Simulation summary

With LDA, we obtain for Cu1 Ir1 (P4/mmm, No. 123) (remark: without LO-TO splitting) a highest phonon wavenumber at q = 0 (without LO–TO splitting) of 268 1/cm.

With SevenNet-l3i5 (machine-learned potential), we obtain for Ca1 Cu1 Se2 (P4/mmm, No. 123) (remark: without LO-TO splitting) a highest phonon wavenumber at q = 0 (without LO–TO splitting) of 199 1/cm.

Calculations on β′-AuZn (+1% uniaxial strain along [111]) with MACE-MPA-0 (machine-learned potential) (remark: without LO-TO splitting) yield a highest phonon wavenumber at q = 0 (without LO–TO splitting) of 127 1/cm.

Calculations on Ti (P6/mmm) with LDA (remark: without LO-TO splitting) yield a highest phonon wavenumber at q = 0 (without LO–TO splitting) of 225 1/cm.

Calculations on Ga1 In1 N2 (R3m, No. 160) with PBEsol (remark: without LO-TO splitting) yield a highest phonon wavenumber at q = 0 (without LO–TO splitting) of 647 1/cm.

With PBEsol, we obtain for zinc-blende InAs (F-43m) (at 3 GPa) (remark: without LO-TO splitting) a highest phonon wavenumber at q = 0 (without LO–TO splitting) of 223 1/cm. Experiment gives InAs (zinc blende, F-43m) at ambient pressure a highest zone-centre phonon of 218.7 cm⁻¹ (300 K, micro-Raman backscattering).

With MACE-MPA-0 (machine-learned potential), we obtain for C2 Hf1 Si1 (P3m1, No. 156) (remark: doubtful: it relaxed to a cell whose proportions differ from the given one's by over 8%; without LO-TO splitting) a highest phonon wavenumber at q = 0 (without LO–TO splitting) of 638 1/cm.

With CHGNet 0.3.0 (machine-learned potential), we obtain for A15 V3Ir (Pm-3n) (remark: without LO-TO splitting) a highest phonon wavenumber at q = 0 (without LO–TO splitting) of 161 1/cm.

With PET-OMAD-S (machine-learned potential), we obtain for MgCdBeS3 (P3m1) (remark: without LO-TO splitting) a highest phonon wavenumber at q = 0 (without LO–TO splitting) of 583 1/cm.

Calculations on α-hafnium metal (at 4.5 GPa) with PBE (remark: without LO-TO splitting) yield a highest phonon wavenumber at q = 0 (without LO–TO splitting) of 112 1/cm.

Calculations on Ge1 Ta1 W1 (P3m1, No. 156) with PBEsol (remark: without LO-TO splitting) yield a highest phonon wavenumber at q = 0 (without LO–TO splitting) of 251 1/cm.

Calculations on rock-salt NaBr (Fm-3m) (at 1 GPa) with PBEsol (remark: without LO-TO splitting) yield a highest phonon wavenumber at q = 0 (without LO–TO splitting) of 153 1/cm. In the lab, NaBr (Fm-3m) shows a highest zone-centre phonon of 135 cm⁻¹ (film, far-infrared transmission).

With PBEsol, we obtain for high-pressure rhombohedral KO3Cl (remark: without LO-TO splitting) a highest phonon wavenumber at q = 0 (without LO–TO splitting) of 899 1/cm. Experimentally, KO3Cl (P21/m) has a highest zone-centre phonon of 982 cm⁻¹ (Raman).

With LDA, we obtain for CdTe (cadmium(II) telluride) (+2% biaxial strain in the (001) plane, other dimensions held) (remark: without LO-TO splitting) a highest phonon wavenumber at q = 0 (without LO–TO splitting) of 139 1/cm. Experiment gives unstrained CdTe (F-43m) a highest zone-centre phonon of 141 cm⁻¹ (Raman scattering).

Calculations on AgCuSn2 (Pmm2) with PBEsol (remark: without LO-TO splitting) yield a highest phonon wavenumber at q = 0 (without LO–TO splitting) of 203 1/cm.

Calculations on β-lithium aluminide with PBEsol (remark: without LO-TO splitting) yield a highest phonon wavenumber at q = 0 (without LO–TO splitting) of 368 1/cm.

Calculations on B2 MgY (Pm-3m, No. 221) (+2.4% uniaxial strain along [110]) with MEAM (force field) (remark: without LO-TO splitting) yield a highest phonon wavenumber at q = 0 (without LO–TO splitting) of 163 1/cm.

With PET-OMAD-S (machine-learned potential), we obtain for F2 Pb1 (Fm-3m, No. 225) (remark: without LO-TO splitting) a highest phonon wavenumber at q = 0 (without LO–TO splitting) of 239 1/cm. Measurements on it find a highest zone-centre phonon of 257 cm⁻¹ (300 K, Raman scattering).

With GFN1-xTB (tight binding), we obtain for fluorite-type nickel disilicide (remark: without LO-TO splitting) a highest phonon wavenumber at q = 0 (without LO–TO splitting) of 184 1/cm.

Calculations on Al1 Cu1 Ni1 (P3m1, No. 156) with PBEsol (remark: without LO-TO splitting) yield a highest phonon wavenumber at q = 0 (without LO–TO splitting) of 347 1/cm.

With PBEsol, we obtain for Cd2 Mg1 Se3 (P3m1, No. 156) (remark: without LO-TO splitting) a highest phonon wavenumber at q = 0 (without LO–TO splitting) of 288 1/cm.

With PBEsol, we obtain for matlockite-type SrFCl (remark: without LO-TO splitting) a highest phonon wavenumber at q = 0 (without LO–TO splitting) of 309 1/cm.

With r2SCAN, we obtain for Pt1 Ta2 W1 (P4/mmm, No. 123) (remark: without LO-TO splitting) a highest phonon wavenumber at q = 0 (without LO–TO splitting) of 189 1/cm.

Calculations on Al1 B2 N3 (Imm2, No. 44) with PBEsol (remark: without LO-TO splitting) yield a highest phonon wavenumber at q = 0 (without LO–TO splitting) of 944 1/cm.